We ran M06-SX on Mg2La3Sn in Cmmm and found that its computed band gap is 0.00 eV.
When Ru5Ni4 in I4/mmm is calculated with OFR2 (remark: doubtful: it includes the strain energy of another functional's geometry), the energy of formation is 0.12 eV per atom.
When LaVO3 in Imma is calculated with r2SCAN, the volume is 12.0 Å³ per atom. Experiment gives LaVO3 (Pnma) a volume of 12.11 Å³/atom (diffraction).
We ran mTASK on Na2SiMoN4 in I-4 and found that its computed band gap is 3.21 eV.
We ran PBEsol on Sn₄GeSi₃ in Cm, #8 (biaxially strained by +1.6% in the (001) plane) and found that its computed band gap is 0.00 eV.
We ran PET-MAD-S 1.6 (machine-learned potential) on Chevrel-phase Mo₃Te₄ (uniaxial strain ε = +1% along [0001]) and found that its volume is 26.4 Å³ per atom. Experimentally, unstrained Mo3Te4 (R-3) has a volume of 24.94 Å³/atom (293 K, diffraction).
We ran mBJ on ZrCdF₆ in Cmme, #67 and found that its onset of strong absorption (10 per μm) is 7.804 eV, its reflectance at 589 nm is 3.962 %, its refractive index at 589 nm is 1.497, its extinction coefficient at 589 nm is 0.000, its refractive index at 193 nm is 1.675 and its extinction coefficient at 193 nm is 0.000.
We ran r2SCAN on PbCsBr₃ in Cmcm, #63 (uniaxial strain ε = +2% along [100]) and found that its volume is 39.0 Å³ per atom. Experimentally, unstrained PbCsBr3 (Pnma) has a volume of 39.83 Å³/atom (diffraction).
We ran HSE06 on FeLuSr₂O₆ in Fm3̄m, #225 (biaxially strained by +2% in the (001) plane, cell otherwise fixed) (remark: not the ground state) and found that its largest spin moment on one atom is 2.907 μB.
We ran r2SCAN on 8H-SiC and found that its onset of strong absorption (10 per μm) is 5.067 eV, its reflectance at 589 nm is 20.38 %, its refractive index at 589 nm is 2.646, its extinction coefficient at 589 nm is 0.000, its refractive index at 193 nm is 3.974 and its extinction coefficient at 193 nm is 1.087. When SiC (phase not stated) is measured, the refractive index is 2.65 (visible).
We ran RS-DDH on TiLi₂Br₆ in P3̄1m, #162 and found that its computed band gap is 2.97 eV.
When 1T-SiTe₂ in P3̄m1, #164 (uniaxial strain ε = +1.5% along [112̄0]) is calculated with BEEF-vdW, the volume is 29.5 Å³ per atom.